Computed values

Compound & Space group & Case & Method & Remark & Result & experiment \\
\hline
orthorhombic W$_{2}$Cr$_{3}$Fe & Amm2, #38 & on the lattice of W2Cr3Mo & r2SCAN+rVV10 & - & net magnetization 0.48 μB per atom & - \\
monoclinic Ag2 S1 Se1 Sn1 Te1 & Cc, no. 9 & - & SOGGA & - & highest Γ-point phonon frequency of the simulation cell 334.0 cm-1 & - \\
wolframite nickel tungstate & - & +0.75% biaxial strain in the (010) plane & r2SCAN+rVV10 & not the ground state & net magnetization 0.33 μB per atom & - \\
tetragonal Ca$_{4}$BiTe$_{2}$Br & I4/mmm, #139 & - & MACE-MPA-0 (machine-learned potential) & - & elastic modulus C$_{44}$ 15.38 GPa; isotropic Poisson ratio (VRH) 0.222; longitudinal sound velocity v$_{l}$ (polycrystalline) 3.536 km/s; S-wave velocity of the polycrystalline material 2.114 km/s; θ$_{D}$ from the mean sound velocity 217.4 K & - \\
tetragonal Ca$_{4}$AsSe$_{2}$Cl & I4/mmm, #139 & - & MACE-MPA-0 (machine-learned potential) & - & elastic modulus C$_{44}$ 22.94 GPa; highest Γ-point phonon frequency of the simulation cell 201.3 cm-1; isotropic Poisson ratio (VRH) 0.234; longitudinal sound velocity v$_{l}$ (polycrystalline) 4.959 km/s; S-wave velocity of the polycrystalline material 2.921 km/s; θ$_{D}$ from the mean sound velocity 322.8 K & - \\
monoclinic silica & C2, #5 & -1.5% uniaxial strain along [100] & EV93 & - & one-third of the trace of the high-frequency dielectric tensor 2.014; static refractive index n(0) averaged over directions 1.419 & unstrained SiO2 (amorphous): electronic permittivity = 2.25; unstrained SiO2 (amorphous, fused silica): refractive index = 1.55 (at 200 nm) \\
Gd3GaO & Pm-3m & - & HSE12s & not the ground state & elastic modulus C$_{44}$ 24.89 GPa; maximum spin magnetic moment on a single atom 7.184 μB; isotropic Poisson ratio (VRH) 0.344; longitudinal sound velocity v$_{l}$ (polycrystalline) 3.727 km/s; S-wave velocity of the polycrystalline material 1.815 km/s; θ$_{D}$ from the mean sound velocity 217.0 K & - \\
tetragonal PbCdSn$_{2}$Sb$_{4}$ & I$\bar{4}$, #82 & +1.6% biaxial strain in the (001) plane, other dimensions held & rev-vdW-DF2 & - & theoretical band-gap energy 0.00 eV & - \\
monoclinic LaCN$_{2}$I & P2$_{1}$/m, #11 & - & DFT-r2SCAN & - & formation energy -1.19 eV/atom & - \\
tetragonal Ag$_{5}$InF$_{8}$ & I$\bar{4}$, #82 & - & mTASK & - & theoretical band-gap energy 1.28 eV & - \\
MgLaScCd & F-43m & +2% uniaxial strain along [100], other dimensions held & DFT-r2SCAN & - & mean density of states in a window of roughly ±0.2 eV centred on E$_{F}$ 1.127 states/eV per atom; mean Fermi velocity ⟨v$_{F}$⟩ 2.601 10⁵ m/s; energy difference ΔE with respect to the unstrained lattice 2.962 meV/atom; uniaxial stress (tension positive) 1.749 GPa & - \\
monoclinic Ca$_{2}$Tl$_{3}$Al & Cm, #8 & - & r2SCAN+SOC & - & mean density of states in a window of roughly ±0.2 eV centred on E$_{F}$ 0.417 states/eV per atom & - \\
tetragonal Zr$_{2}$MnFeRu$_{4}$ & I4/mmm, #139 & - & DFT-PBEsol & - & S-wave velocity of the polycrystalline material 3.134 km/s; θ$_{D}$ from the mean sound velocity 424.2 K & - \\
Y2ScInN4 & P4/mmm & -1.5% biaxial strain in the (001) plane & DFT-HSE06 & - & theoretical E$_{g}$ (direct) 1.071 eV; energy difference ΔE with respect to the unstrained lattice 7.705 meV/atom; average of the two in-plane principal stresses (tension taken as positive) -6.196 GPa & - \\
cubic Sc$_{6}$Al$_{2}$CN & Fm$\bar{3}$m, #225 & +1.2% uniaxial strain along [111] & r2SCAN+rVV10 & - & atomic volume 17.8 A^3/atom & - \\
tetragonal TaNi$_{2}$Si$_{2}$ & I4/mmm, #139 & on the lattice of HfNi2Si2 & rev-vdW-DF2+SOC & - & theoretical band-gap energy 0.00 eV & - \\
tetragonal Mg$_{2}$YFe$_{2}$ & I4/mmm, #139 & - & DFT-PBEsol & without LO-TO splitting & maximum zone-center phonon frequency (no LO-TO splitting) 347 cm-1 & - \\
Ag2SnCl6 & R-3 & - & vdW-DF3-opt1 & doubtful & direction-averaged hole mass m$_{h}$ (harmonic mean) 1.818 mₑ & - \\
CsGaS$_{2}$-mC16 & - & - & DFT-PBEsol & - & atomic volume 30.2 A^3/atom & volume = 30.83 Å³/atom (diffraction) \\
tetragonal silicon tetrabromide & I$\bar{4}$2m, #121 & - & DFT (LDA) & - & theoretical band-gap energy 3.96 eV & - \\
tetragonal MgIn$_{2}$GeN$_{4}$ & I$\bar{4}$2m, #121 & - & PET-OMat-S (machine-learned potential) & - & bulk elastic modulus 129 GPa & - \\
rhombohedral ordered Sc$_{0.5}$In$_{0.25}$Al$_{0.25}$N & R$\bar{3}$m, #166 & +2% uniaxial strain along [0001], other dimensions held & DFT-PBEsol & - & energy difference ΔE with respect to the unstrained lattice 5.533 meV/atom; uniaxial stress (tension positive) 8.257 GPa & - \\
tetragonal HfSc$_{3}$Ga$_{4}$Sb$_{4}$ & I4mm, #107 & on the lattice of HfTi3Ga4Sb4 & r2SCAN+rVV10 & - & mean density of states in a window of roughly ±0.4 eV centred on E$_{F}$ 0.499 states/eV per atom & - \\
tetragonal Ta$_{4}$CoP & I422, #97 & - & HISS & - & atomic volume 15.2 A^3/atom & - \\
cubic HfPtCu$_{4}$ & F$\bar{4}$3m, #216 & - & DFT-r2SCAN & doubtful: two programs disagree under PBEsol & direction-averaged Drude plasma frequency 2.828 eV; orientationally averaged ρλ figure of merit 28.44 10⁻¹⁶ Ω m² & - \\
cubic manganese monosilicide & Pm$\bar{3}$m, #221 & - & DFT-HSE06 & doubtful: it includes the strain energy of another functional's geometry & formation energy 0.60 eV/atom & MnSi (P213): formation enthalpy = -58.62 kJ/mol \\
tetragonal Ca$_{4}$AsSbO & I4mm, #107 & - & DFT-r2SCAN & - & minimum optical phonon frequency ω$_{min}$ at the Γ point (imaginary modes negative) 90.82 cm-1 & - \\
monoclinic SnTiO$_{3}$ & P2$_{1}$/m, #11 & - & DFT-r2SCAN & - & direction-averaged hole mass m$_{h}$ (harmonic mean) 1.247 mₑ; modulus of rigidity (Hill average) 29.85 GPa; Hill-averaged Young's modulus 73.10 GPa; isotropic Poisson ratio (VRH) 0.225; longitudinal sound velocity v$_{l}$ (polycrystalline) 4.130 km/s & - \\
rhombohedral Cs$_{2}$SeN$_{2}$ & R$\bar{3}$m, #166 & - & DFT-PBEsol & without LO-TO splitting & maximum zone-center phonon frequency (no LO-TO splitting) 2206 cm-1 & - \\
Hf3Mn2In & Cmmm & - & PBEsol+DMFT & - & maximum long-time d-shell magnetic moment in the paramagnetic phase 0.522 μB; largest instantaneous d-electron local moment 1.944 μB; quasiparticle mass enhancement factor m*/m$_{b}$ 1.450 & - \\
cubic hafnium trialuminide & Pm$\bar{3}$m, #221 & at 12 GPa & GW (G₀W₀@PBEsol) & - & theoretical band-gap energy 0.00 eV & HfAl3 (I4/mmm) at ambient pressure: band gap = 0 eV (metallic, no gap) \\
In2Al2PAs3 & Fmm2 & - & MACE-MPA-0 (machine-learned potential) & - & atomic volume 25.5 A^3/atom & - \\